First-principles data

AlGa5P4As2 (Cm, no. 8) was studied in PBE, where its theoretical VBM–CBM gap equals 1.44 eV.

ScSi2TaO8 (I-4m2, no. 119) (+2% uniaxial strain parallel to [001]) was studied in HSE06, where its theoretical VBM–CBM gap equals 5.11 eV.

Within non-SCC DFTB+LJ (tight binding), h-boron nitride (P63/mmc, no. 194) ((0001) in-plane biaxial strain of +1.2%) is found to have a theoretical VBM–CBM gap of 3.43 eV. In experiments on unstrained BN (hexagonal (hBN), P63/mmc), the optical gap is 5.9 eV (electron energy loss spectroscopy).

Hf3SSe5 (R3, no. 146) ((0001) in-plane biaxial strain of +0.5%) was studied in optB88-vdW, where its theoretical VBM–CBM gap equals 0.72 eV.